Computed values

FePtNi₂ (Pmm2) was studied in DFT (PBE), where its net magnetic moment equals 1.19 μB per atom.
FeNiCl₄ (C2/m) was studied in vdW-DF-cx, where its net magnetic moment equals 1.00 μB per atom.
Sm-123 (Ba₂SmCu₃O₇) was studied in r2SCAN meta-GGA, where its net magnetic moment equals 0.33 μB per atom.
Zn₃Mn₄O₆F₆ (I4̄3m) was studied in r2SCAN meta-GGA, where its net magnetic moment equals 0.84 μB per atom.
Within DFT-LDA, MnPtGe (P6₃/mmc) (spins ferromagnetic) is found to have a net magnetic moment of 1.17 μB per atom. Experimentally, MnPtGe (P-62c) has a saturation moment per atom of 1.1 μB (powder, 1.8 K, SQUID magnetometry).
Be12Cr (I4/mmm) (on the lattice of Be12Ta) was studied in DFT (PBEsol), where its net magnetic moment equals 0.12 μB per atom. Experimentally, unstrained Be12Cr (Mn12Th type, I4/mmm) has a saturation moment per atom of 0.023 μB.
Within PBE+U, CsTlCrO₃ (Cmcm) is found to have a net magnetic moment of 0.00 μB per atom.
InMnO₃ (P6₃/mmc) (-2.4% biaxial strain in the (0001) plane) was studied in DFT (PBE) (remark: not the ground state), where its net magnetic moment equals 0.73 μB per atom.
Within AM05, PdCoGeSi (P4mm) is found to have a net magnetic moment of 0.02 μB per atom.
MnCoNi₂ (Pmmm) (-1% uniaxial strain along [100]) was studied in DFT (PBEsol), where its net magnetic moment equals 0.00 μB per atom.
Nb₃Co₃C (Fd3̄m) was studied in DFT (PBE), where its net magnetic moment equals 0.20 μB per atom.
MnBC (P6̄m2) was studied in DFT (PBEsol), where its net magnetic moment equals 1.17 μB per atom.
Mn₃Co₃Sn₂ (Amm2) (-3% biaxial strain in the (001) plane, other dimensions held) was studied in DFT (PBE), where its net magnetic moment equals 1.20 μB per atom.
Within AM05, CrMnP2 (P-3m1) is found to have a net magnetic moment of 0.33 μB per atom.
Within DFT (PBE), spinel Co₂SiO₄ (spins ferromagnetic) is found to have a net magnetic moment of 0.86 μB per atom.
Within DFT (PBEsol), a 2D slab of Ni₂PClBr₂ (-1.5% uniaxial strain in its plane, at right angles to a shortest lattice vector) is found to have a net magnetic moment of 0.20 μB per atom.
Na₆Ti₂VF₁₈ (P3̄m1) was studied in PBE+U, where its net magnetic moment equals 0.04 μB per atom.
PdNi (P3̄m1) (-3% biaxial strain in the (0001) plane, other dimensions held) was studied in DFT (PBE), where its net magnetic moment equals 0.47 μB per atom.
Within DFT (PBEsol), C14 Laves phase TiFe2 (P63/mmc) (+1% biaxial strain in the (11-20) plane) is found to have a net magnetic moment of 0.36 μB per atom.
Within DFT (PBE), Zr₂VRu₃Si₃ (Amm2) (+3.6% shear strain between [100] and [010]) is found to have a net magnetic moment of 0.15 μB per atom.
Mn₆SnBi (P6̄m2) (-2% biaxial strain in the (11-20) plane) was studied in DFT (PBE), where its net magnetic moment equals 1.25 μB per atom.
2H-BaMnO₃ (P6₃/mmc) was studied in WC (remark: not the ground state), where its net magnetic moment equals 0.60 μB per atom.
Sr3InFeO6 (R-3c) was studied in PBE+U, where its net magnetic moment equals 0.00 μB per atom.
Within DFT (PBEsol), TaTi₂VO₈ (Cm) is found to have a net magnetic moment of 0.17 μB per atom.